Ag2In2STe3 in C2, No. 5, at 1.5 GPa
functional: r²SCAN
cell volume per atom: 30 Å³/atom

In2GaN3 in P-4m2, No. 115
functional: HSE06
cell volume per atom: 14 Å³/atom

Co2AlSi2 in P-3m1, -2% biaxial strain in the (0001) plane
functional: MACE-MPA-0 (machine-learned potential)
cell volume per atom: 12 Å³/atom

TlInB2O6 in R-3, No. 148, under biaxial strain of -2% in the (11-20) plane
functional: PET-OMAD-S (machine-learned potential)
cell volume per atom: 11 Å³/atom

V3Cr3Sb2 in R32, No. 155, at 5 GPa
functional: r²SCAN
cell volume per atom: 14 Å³/atom

TaMo2Si3C6 in P3m1, No. 156
functional: MACE-MPA-0 (machine-learned potential)
cell volume per atom: 12 Å³/atom

Fe5Co2Pd in I-4m2, No. 119
functional: MACE-MPA-0 (machine-learned potential)
remark: doubtful: the cells may differ in a second way, such as a distortion that only some of them made, so their differences needn't come from the stated change
cell volume per atom: 12 Å³/atom

Pb4HgS4Te in I4/m, No. 87
functional: MACE-MPA-0 (machine-learned potential)
cell volume per atom: 30 Å³/atom

AlGaSSe2 in Cm, No. 8, Cm ordered phase, 57% dissimilar pairs
functional: HSE06
cell volume per atom: 24 Å³/atom

Ti2WHf3 in P4/mmm, No. 123
functional: r²SCAN
cell volume per atom: 19 Å³/atom

Ca3TaO6 in C2/m, +3% biaxial strain in the (100) plane
functional: PBEsol
cell volume per atom: 14 Å³/atom

Mg3Sb2O8 in Cmce, No. 64
functional: PET-OMat-S (machine-learned potential)
cell volume per atom: 12 Å³/atom

Zr2TiPd2Ni2As4 in Pm, No. 6, under biaxial strain of -1.5% in the (001) plane
functional: r²SCAN
cell volume per atom: 16 Å³/atom

Hf2ZrScNb4 in Cmm2, No. 35, Cmm2 ordered phase, 0% dissimilar pairs
functional: PBEsol
cell volume per atom: 20 Å³/atom

Ru2Ni6Si3Ge in Pm, No. 6, under biaxial strain of -0.5% in the (100) plane
functional: PBEsol
cell volume per atom: 12 Å³/atom

α-rhombohedral elemental boron, under biaxial strain of +2.4% in the (11-20) plane
functional: HSE06
cell volume per atom: 7 Å³/atom
experiment: unstrained B (R-3m): volume 7.32 Å³/atom (diffraction)